Computed values

r2SCAN+D3(BJ)-ATM predicts that Cs2SeS2 (space group Cmc21) has a hole eff. mass (directional harmonic avg.) of 3.034 m₀.
HSE06 hybrid DFT gives Br4LiMn (space group I-4, tetragonal) (remark: doubtful) an electron effective mass m* of 3.57 m₀.
DFT (PBEsol) gives MgSnF6 (space group Fm-3m) a Poisson's ratio from the Hill-averaged bulk and shear moduli of 0.291, a polycrystalline P-wave velocity of 6.128 km/s, a shear sound speed (polycrystalline) of 3.329 km/s and a Debye characteristic temperature from elastic data of 444.2 K.
r2SCAN+rVV10 gives Cu2GaInSe2Te2 (space group C2, monoclinic) (+3% biaxial strain in the (001) plane) a mean atomic volume of 26.5 Å^3/atom.
HSE12 predicts that rhombohedral FeLaO3 (-1% uniaxial strain along [0001]) has a largest local spin magnetic moment μ_spin of 4.236 Bohr magnetons. In the lab, FeLaO3 (Pnma) shows an ordered moment of 4.4 μB (for Fe, at 110 K, by neutron diffraction, on a polycrystal).
r2SCAN meta-GGA predicts that wurtzite AlAs (space group P63mc) (-3.6% uniaxial strain along [0001], other dimensions held) has an energy relative to the unstrained structure of 15.67 meV/atom and a uniaxial stress (tension positive) of -6.203 GPa.
DFT (PBEsol) predicts that NbSn2 (space group I4/mmm, tetragonal) has an E_f of -0.17 eV atom⁻¹.
WC predicts that BaCs2H4 (space group I4/mmm, tetragonal) has a hole eff. mass (directional harmonic avg.) of 0.960 m₀, an arithmetic mean of the Voigt and Reuss shear moduli of 7.87 GPa, a modulus of elasticity (Hill average) of 20.04 GPa, an elastic tensor component C11 of 36.21 GPa and an elastic tensor component C12 of 2.60 GPa.